Crystal  Space group  System  Functional  Remark  Result  experiment
Ga1 O4 P1  I-4, tetragonal  -  DFT-r2SCAN  -  volume 14.9 Å³ per atom  Ga1 O4 P1 (P3121): volume 12.74 Å³/atom (293 K, diffraction)
Al3 Ga2 In2 N7  R3m, rhombohedral  -  PBE0-1/3+SOC  -  theoretical band gap 3.03 eV  -
K7 Na1 Se4  P-43m, cubic  -  DFT-HSE06  doubtful: it includes the strain energy of another functional's geometry  energy of mixing from Na2Se and K2Se in the Fm-3m structure 18.57 meV/atom  -
Al1 Ga1 In3 N5  R3m, rhombohedral  -  DFT-PBEsol  -  theoretical smallest direct gap 0.206 eV  -
La5 O9 Y1  P31m, trigonal  -  DFT-r2SCAN  -  volume 15.9 Å³ per atom  -
Ag1 F1 O4 S1 Zn1  C2/c, monoclinic  in the unit cell of NaZnSO4F  DFT-HSE06  -  theoretical smallest direct gap 4.713 eV  -
Li1 Rb2 Sb1  F-43m, cubic  -  DFT-HSE06  -  formation energy -0.37 eV per atom  -
chalcopyrite AgGaS2  I-42d, tetragonal  -  PET-MAD-S 1.6 (machine-learned potential)  without LO-TO splitting  highest zone-center phonon 345 cm⁻¹  highest zone-centre phonon 368.3 cm⁻¹ (E(TO) mode)
RbCuC2  P42/mmc  -  WC  -  volume 24.3 Å³ per atom  volume 25.13 Å³/atom (diffraction)
Ni6 Ta1 Zn1  P-6m2, hexagonal  -  PET-OMat-S (machine-learned potential)  -  volume 11.8 Å³ per atom  -
Al1 Ca1 Ga1 S2 Se2  P2_1, monoclinic  under biaxial strain of +0.8% in the (010) plane  DFT-r2SCAN  -  static dielectric constant 9.5  -
CsNaSe  P-6m2  -  vdW-DF3-opt1  -  electron effective mass 0.24 electron masses  -
Ag5 Pd1  Cmmm, orthorhombic  under biaxial strain of +0.8% in the (100) plane  r2SCAN+D3(BJ)-ATM  -  volume 16.7 Å³ per atom  -
Be2 S1 Te1  I-42d, tetragonal  -  DFT-r2SCAN  -  lattice constant a 5.266 Å; lattice constant c 10.49 Å; density 4.056 g/cm³; mean distance to the nearest neighbour 2.216 Å; shortest distance from S to its first shell of neighbours 2.145 Å; longest distance from S to its first shell of neighbours 2.145 Å  -
Li1 S2 Sb1  Pnma, orthorhombic  -  HSE06+D3(BJ)  -  electron effective mass 0.37 electron masses  -
In2 Ir1 Mg4 Pd1  P-6m2, hexagonal  -  MACE-MPA-0 (machine-learned potential)  without LO-TO splitting  highest zone-center phonon 287 cm⁻¹  -